Calculated properties

Calculations on AgBr [F-43m] with r2SCAN meta-GGA yield a V/N of 30.4 A^3/atom. As measured, AgBr (Fm-3m) has a volume of 24.04 Å³/atom (diffraction).
With SCAN, we obtain for chalcopyrite MgSiAs2 a V/N of 23.3 A^3/atom.
With PET-MAD-S 1.6+D3(BJ) (machine-learned potential), we obtain for trigonal CaCd2P2 [#164] a V/N of 21.9 A^3/atom. Experiment gives it a volume of 22.28 Å³/atom (diffraction).
With r2SCAN meta-GGA, we obtain for orthorhombic Mg2InPN4 [#31] a V/N of 11.9 A^3/atom.
Calculations on AsSeCl [P21/m] with DFT-LDA yield a V/N of 23.1 A^3/atom.
Calculations on orthorhombic NbW [#67] with OFR2 yield a V/N of 16.6 A^3/atom.
With DFT (PBEsol), we obtain for CdInAlSe3Te [P1] (+2.4% uniaxial strain along [100]) a V/N of 28.3 A^3/atom.
With r2SCAN meta-GGA, we obtain for rhombohedral Al5P2As2N [#160] a V/N of 19.3 A^3/atom.
Calculations on monoclinic CaYZn [#8] with r²SCAN+SOC yield a V/N of 28.2 A^3/atom.
With TM, we obtain for Mn3MoRu2 [P4/mmm] (remark: doubtful) a V/N of 13.3 A^3/atom.
Calculations on tetragonal IrIn6 [#123] (under biaxial strain of -1.5% in the (110) plane) with r2SCAN meta-GGA yield a V/N of 23.9 A^3/atom.
With DFT (PBEsol), we obtain for trigonal B3N2Sb [#156] a V/N of 9.9 A^3/atom.
Calculations on tetragonal SrCuFeB2 [#119] with SevenNet-l3i5 (machine-learned potential) yield a V/N of 14.5 A^3/atom.
Calculations on tetragonal ordered Ba0.5Sr2.5MgAg2 [#139] with PET-MAD-S 1.6 (machine-learned potential) yield a V/N of 32.4 A^3/atom.
With PET-OMat-S (machine-learned potential), we obtain for rhombohedral ordered Mg0.4Zn0.6 [#166] a V/N of 18.0 A^3/atom.
Calculations on In2Se [Cmcm] with BEEF-vdW yield a V/N of 30.8 A^3/atom.
With vdW-DF-cx, we obtain for cubic Nb6VPt [#200] a V/N of 16.9 A^3/atom.
Calculations on cubic IrRu7 [#225] with optB86b-vdW yield a V/N of 13.6 A^3/atom.
Calculations on tetragonal NaLiTe [#131] with SCAN+rVV10 yield a V/N of 27.7 A^3/atom. Measurements on NaLiTe (Pnma) find a volume of 25.07 Å³/atom (diffraction).
Calculations on Au5Ag [P-62m] with SCAN+rVV10 yield a V/N of 16.9 A^3/atom.
With SCAN+rVV10, we obtain for BaCdO2 [Pnma] a V/N of 16.7 A^3/atom. When it is measured, the volume is 16.86 Å³/atom (diffraction).
Calculations on tetragonal Cu4ZrS4 [#121] (under biaxial strain of -1.6% in the (110) plane) with DFT (PBEsol) yield a V/N of 17.4 A^3/atom.
With HSE06 hybrid DFT, we obtain for monoclinic CaTiSnO5 [#15] a V/N of 13.3 A^3/atom.
With AM05, we obtain for trigonal CsRb2At3 [#164] (under biaxial strain of -0.5% in the (0001) plane) a V/N of 58.1 A^3/atom.
Calculations on orthorhombic LaMn2Ge2 [#69] with DFT (PBEsol) yield a V/N of 17.5 A^3/atom.
With r2SCAN meta-GGA, we obtain for InGaS2 [P21/m] a V/N of 28.3 A^3/atom.
Calculations on tetragonal ZrGaAl2 [#139] with r2SCAN meta-GGA yield a V/N of 17.5 A^3/atom.
With HSE06+D3(BJ), we obtain for rhombohedral ordered InSe0.75S0.25 [#160] (under biaxial strain of +2% in the (0001) plane) a V/N of 28.1 A^3/atom.
Calculations on orthorhombic VClBr3 [#31] (P = 1 GPa) with rVV10 yield a V/N of 29.2 A^3/atom.
With DFT (PBEsol), we obtain for orthorhombic V4NiGa [#65] a V/N of 12.8 A^3/atom.
Calculations on hexagonal LaCu2In3 [#191] with DFT-LDA yield a V/N of 20.3 A^3/atom.
With HSE06 hybrid DFT, we obtain for NaLiSn2I6 [R3] a V/N of 39.8 A^3/atom.